| formula | space group | system | theory | remark | result | observed |
|---|---|---|---|---|---|---|
| ZrSiO4 | P2 | - | BLYP | - | volume 19.7 Å³/atom | ZrSiO4 (I41/amd): volume 10.97 Å³/atom (diffraction) |
| InF3 | R-3c | started as R-3c | GGA-PBEsol | - | energy of formation -2.50 eV/atom | formation enthalpy -1189 kJ/mol |
| rutile (TiO2) | - | +1% biaxial strain in the (001) plane | GGA-PBEsol | - | mean electronic relative permittivity 7.901; long-wavelength refractive index (mean over directions) 2.811 | unstrained TiO2 (rutile, P42/mnm): electronic permittivity 7.3 (square of refractive index), refractive index 2.9 (larger of the two principal indices) |
| In2AlSb3 | P3m1 | - | PET-OMAD-S+D3(BJ) (machine-learned potential) | - | bulk modulus 48 GPa | - |
| LiBiSe2 | R3m, No. 160 | - | GGA-PBE | - | computed smallest direct gap 1.629 eV | - |
| beta-Y2Si2O7 | - | +0.5% uniaxial strain along [001] | MACE-MPA-0 (machine-learned potential) | - | energy relative to the unstrained cell 0.121 meV/atom; uniaxial stress, positive in tension 0.574 GPa | - |
| Nb3VO8 | C222, No. 21 | - | LDA | doubtful: it includes the strain energy of another functional's geometry | energy of formation -2.87 eV/atom | - |
| ordered Si0.5Ge0.5 | P63mc, No. 186 | - | r²SCAN | - | lowest optical phonon at the zone centre (negative if imaginary) 56.07 cm⁻¹ | - |